DFT results

| Crystal | Symmetry | System | Theory | Remark | Result | lab value |
|---|---|---|---|---|---|---|
| RbTaH6 | Pmmm | at 2.5 GPa | r2SCAN+D3(BJ) | - | electronic DOS in a window of about ±0.2 eV centered on the Fermi energy 0.233 states/eV per atom | - |
| Nb3Mo5 | Imm2 | - | LDA | - | electronic DOS in a window of about ±0.2 eV centered on the Fermi energy 0.521 states/eV per atom | - |
| Mo3Te4 | R-3 | +1.6% biaxial strain in the (11-20) plane | PBEsol | - | strain energy Es 2.001 meV/atom; mean in-plane stress σ∥ (positive = tensile) 0.825 GPa | - |
| Mg5ZnSe3Te3 | P3m1 | -1.5% biaxial strain in the (11-20) plane | HSE06 | - | lattice strain perpendicular to the (11-20) planes 1.514 % | - |
| MoTlOF2 | P4/mmm | P4/mmm order | HSE06 | doubtful: the k-mesh, or the interpolation on it, may be too coarse | electronic DOS in a window of about ±0.4 eV centered on the Fermi energy 0.166 states/eV per atom; spin polarization near EF -0.21 %; highest spin moment of any atom 0.643 Bohr magnetons | - |
| ScAu2O4 | I4_1/a | - | r²SCAN | doubtful: a missing or small moment may come from starting with too little spin, or none | electronic DOS in a window of about ±0.4 eV centered on the Fermi energy 0.519 states/eV per atom | - |
| Cs2Hg2Br2I3Cl | Pm | +1.6% uniaxial strain along [001], other dimensions held | PBEsol | doubtful | harmonic average of the effective mass of holes over crystal directions 2.087 m₀ | - |
| NbHfB2 | Amm2 | - | RPA@r2SCAN | - | enthalpy of formation -0.79 eV atom⁻¹ | - |
| Ta3W3Mo2 | Cmm2 | - | HSE06 | - | electronic DOS in a window of about ±0.2 eV centered on the Fermi energy 0.534 states/eV per atom | - |
| Zr6PdSn | P3 | - | PET-OMAD-S (machine-learned potential) | - | atomic volume 20.6 Å3/atom | - |
| NbZr2C2 | Immm | - | AM05 | doubtful: it includes the strain energy of another functional's geometry | enthalpy of formation -0.66 eV atom⁻¹ | - |
| Sr2Co2GeSi | P4mm | on the lattice of Sr2Rh2GeSi | r²SCAN | - | average nearest-neighbor distance ⟨dNN⟩ 2.627 angstrom; average distance from the Co site to its 4 nearest neighbors 2.332 angstrom | - |
| InGaAl3Sb5 | R3m | +1.5% biaxial strain in the (0001) plane | HSE06 | - | a-axis lattice constant 4.481 angstrom; cell length c 53.63 angstrom; D_calc 4.671 g cm⁻³; average nearest-neighbor distance ⟨dNN⟩ 2.687 angstrom; shortest bond length from In to its first coordination sphere 2.784 angstrom; longest In–neighbour distance in the first coordination sphere 2.829 angstrom | - |
| PuAl3 | Pm-3m | - | HISS | not the ground state | computed band gap 0.00 eV | - |
| YSc2Se3 | P-3m1 | - | MACE-MPA-0 (machine-learned potential) | - | bulk modulus B0 72 GPa | - |
| Cs2ScI5 | P4/mmm | +0.75% uniaxial strain along [001] | HSE06 | doubtful | conduction-band effective mass 2.39 m₀ | - |
| NbVS2Se2 | P-3m1 | spins ferromagnetic | rVV10 | - | atomic volume 20.3 Å3/atom | - |
| lead hafnate | I4/m | - | r²SCAN | - | atomic volume 16.9 Å3/atom | PbHfO3 (Pbam): volume = 14.12 Å³/atom (diffraction) |
| Ni2Al3 | I4/mmm | - | WC | - | electronic DOS in a window of about ±0.2 eV centered on the Fermi energy 0.268 states/eV per atom | - |
| InCdTiCl6 | P312 | - | SevenNet-l3i5 (machine-learned potential) | - | stiffness matrix element C44 5.42 GPa; Poisson's ratio νH in the Hill approximation 0.352; aggregate compressional wave velocity VP 2.803 km s⁻¹; S-wave velocity of the polycrystalline material 1.341 km s⁻¹; Debye temperature from elastic constants 145.1 K | - |
| zinc indate | - | 2D sheet | MACE-MPA-0 (machine-learned potential) | - | average in-plane Young's modulus of the sheet 132.7 N/m | - |
| Y5AgIn4 | P4/mmm | - | AM05 | doubtful: it includes the strain energy of another functional's geometry | enthalpy of formation -0.49 eV atom⁻¹ | - |
| RbKMoCl4Br2 | C2 | +2.4% uniaxial strain along [001], other dimensions held | HISS | - | computed band gap 2.22 eV | - |
| Mn5CoPd3Pt | P4mm | - | HSE06 | doubtful: it includes the strain energy of another functional's geometry | enthalpy of formation -0.55 eV atom⁻¹ | - |
| NbCo3 | R-3m | - | r²SCAN | - | atomic volume 11.7 Å3/atom | - |
| In2AsP | Cm | - | LDA | - | computed band gap 0.00 eV | - |
| Rh7Sn3 | C2/m | at 9 GPa | PBEsol | - | atomic volume 14.8 Å3/atom | - |
| In4AlP2Sb3 | C2 | - | PBEsol | doubtful: the gap is so narrow that the bands may be inverted | conduction-band effective mass 0.03 m₀ | - |
| YScGaN3 | Imm2 | - | r²SCAN | - | computed band gap 1.36 eV | - |
| Ti3TaAl2N2 | P-6m2 | - | r²SCAN | doubtful | energy relative to the ordered P3m1 structure 6.073 meV/atom | - |
| Co4Fe | R-3m | - | MACE-MPA-0 (machine-learned potential) | - | bulk modulus B0 158 GPa | - |
| CsRb2TcO4 | I-42m | - | PBEsol | - | stiffness matrix element C44 8.04 GPa; Poisson's ratio νH in the Hill approximation 0.347; aggregate compressional wave velocity VP 3.093 km s⁻¹; S-wave velocity of the polycrystalline material 1.498 km s⁻¹; Debye temperature from elastic constants 180.7 K | - |